Computed values

At the r²SCAN+D3(BJ) level, ScICl (#1) (+1.5% biaxial strain in the (001) plane) (remark: doubtful: the average over energy may be far from the value at the Fermi level itself, and can even change the other way) shows a density of states within about 0.4 eV of the Fermi level of 0.558 states/eV per atom.

According to GGA-PBEsol, Hf$_3$Fe (#62) has a volume of 19 Å³ per atom.

At the vdW-DF2 level, alpha′-Ag$_3$In (+2.4% uniaxial strain along [110]) shows a volume of 22 Å³ per atom. Measurements on unstrained Ag3In (Pm-3m) find a volume of 17.79 Å³/atom (diffraction).

At the r²SCAN level, Cr$_4$Mn$_2$CAs (#164) shows a density of states within about 0.2 eV of the Fermi level of 0.877 states/eV per atom, a shear modulus (Hill average) of 81.00 GPa, a Young's modulus (Hill average) of 214.1 GPa, an elastic constant C11 of 314.0 GPa, an elastic constant C12 of 109.1 GPa and an elastic constant C13 of 143.9 GPa.

At the GGA-PBEsol level, RuAu$_6$Al (#123) shows a volume of 16 Å³ per atom.

According to HISS, Si2H2Cl4 (P21/c) (at 3 GPa) has a computed band gap of 6.3 eV.

At the r²SCAN+D3(BJ) level, Ti$_3$Se$_5$Te (#146) shows a density of 5.385 g/cm³, a mean distance to the nearest neighbour of 2.562 Å, a lattice constant a of 6.188 Å, a lattice constant c of 18.58 Å and a mean distance from the Ti site to its 6 nearest neighbours of 2.583 Å.

According to GGA-PBEsol, hexagonal La2O3 (P-3m1) (-2% uniaxial strain along [11-20]) (remark: doubtful) has a mean electron effective mass of 1.32 electron masses.

At the r²SCAN+rVV10 level, GeBi2Sb2S7 (P3m1) shows a volume of 24 Å³ per atom.

According to GAM, Mg2MnWO6 (P21/c) (spins ferromagnetic) has a net magnetic moment of 0.5 μB per atom.

At the PET-OMat-S (machine-learned potential) level, In$_5$P$_2$As$_3$ (#119) (+0.8% biaxial strain in the (110) plane) shows a volume of 29 Å³ per atom.

At the MN12-SX level, C$_4$H$_8$N$_3$O$_4$P (#1) (at 1.5 GPa) shows a computed smallest direct gap of 4.619 eV.

At the SevenNet-l3i5 (machine-learned potential) level, InAsO$_4$ (#14) shows a lowest optical phonon at the zone centre (negative if imaginary) of 99.64 cm⁻¹.

According to PET-OMat-S (machine-learned potential), Cu$_2$CdSiSSe$_3$ (#8) has a lowest optical phonon at the zone centre (negative if imaginary) of 42.93 cm⁻¹.

According to PET-MAD-S 1.6 (machine-learned potential), VZr$_5$C$_6$ (#12) has a bulk modulus of 222 GPa.

At the GGA-PBEsol level, CrCu$_2$ZnN (#123) (-1.5% biaxial strain in the (001) plane) shows a lattice constant a of 3.819 Å, a lattice constant c of 3.778 Å, a density of 7.788 g/cm³, a mean distance to the nearest neighbour of 2.057 Å, a shortest distance from Cr to its first shell of neighbours of 1.889 Å and a longest distance from Cr to its first shell of neighbours of 1.889 Å.

According to HSE06, Nb$_{12}$WO$_{33}$ (#5) (+0.5% biaxial strain in the (100) plane) has a volume of 14 Å³ per atom.

According to HSEsol, Nb$_4$AlGeC$_2$ (#187) has a computed band gap of 0.0 eV.

At the r²SCAN+D3(BJ) level, monoclinic HfTiSnS6 (Cm) shows a hole mass (harmonic mean over directions) of 0.916 m_e.

According to DD-r²SCANH+SOC, Pb$_2$CdS$_2$Se (#44) (+1.5% shear strain between [001] and [100]) has a computed smallest direct gap of 1.074 eV.

At the optB86b-vdW level, Co$_7$Si (#225) (remark: doubtful: it includes the strain energy of another functional's geometry) shows a formation energy of -0.1 eV per atom.

At the SevenNet-l3i5 (machine-learned potential) level, V$_6$NiSi (#200) shows a bulk modulus of 183 GPa.

According to HSE06, SrWO$_4$ (#13) (-1.5% uniaxial strain along [001]) has a computed band gap of 4.7 eV.

According to LAK, SrMoS$_4$ (#141) has a mean electron effective mass of 0.62 electron masses.